Computed values

Y3Rh3In2 (P63/mcm), neutral indium antisite on the rhodium site (In_Rh), supercell size: 32 atoms / DFT-r2SCAN / density of states within about 0.4 eV of the Fermi level: 0.606 states/eV per atom
Ag2GeS3 (Cm) / DFT-r2SCAN / calculated widest gap near the Fermi level: 0.939 eV / calculated gap between filled and empty levels: 0.939 eV; vs lab value: Ag2GeS3 (Cmc21): band gap 2.04 eV (powder, UV-vis diffuse reflectance)
MnSbS2Cl (Pnma), (010) slab, thickness t = 7.5 Å / DFT-r2SCAN (remark: not the ground state) / mean distance to the nearest neighbour: 2.408 Å / distance between the film's outermost nuclei: 6.187 Å / shortest distance between two atoms: 2.351 Å
TiO2-II, copper incorporated on the titanium sublattice (Cu_Ti), Cu doping level: 6.25% / DFT-PBEsol / net spin moment of the cell: 1 μB / largest spin moment on one atom: 0.418 μB
Pt2Ge (P31m), Nb substituting for Pt (11-fold site), 1 in 18 / DFT-PBEsol / density of states within about 0.4 eV of the Fermi level: 0.341 states/eV per atom
Hf2Ti2C3N (R-3m), (11-20) slab, thickness t = 7.9 Å / DFT-HSE06 / work function: 3.63 eV
In2SnBr2I2 (P-1), neutral bromine antisite on the iodine site (Br_I), supercell size: 35 atoms / DFT-HSE06 / calculated widest gap near the Fermi level: 1.666 eV / calculated gap between filled and empty levels: 1.666 eV
Zr2Te (C2/m), (100) surface, 7.6 Å film / DFT (LDA) / work function: 4.26 eV
BaSrIn4O8 (Pm) / DSH / calculated band gap: 4.79 eV
TiHg, (101) film, about 14 Å thick, with Cd for the outermost Hg / DFT-PBEsol (remark: doubtful) / net magnetic moment: 0.22 μB/atom
LaY3Hf3ZrO14 (R-3m) / LAK / calculated band gap: 4.24 eV
YVN2 (P63/mmc), (11-20) slab, thickness t = 6.1 Å / DFT-PBEsol / calculated band gap: 0.00 eV